Simulation summary

r2SCAN run on La7YAl8O24 (lanthanum yttrium aluminum oxide) (Pm-3m), (2 1 0) slab (remark: may be polar) finished: γ_surf = 2.06 J/m^2
r2SCAN run on intermetallic Ta2NbAu2 (I4/mmm) finished: bulk modulus = 203 GPa
r2SCAN+U run on vanadium(IV) oxide(M1) finished: atomic volume = 9.9 Å³/atom [expt.: volume = 9.84 Å³/atom (diffraction)]
r2SCAN run on GaAsSe (Pbam) finished: G = 11 GPa, modulus of elasticity in tension = 27 GPa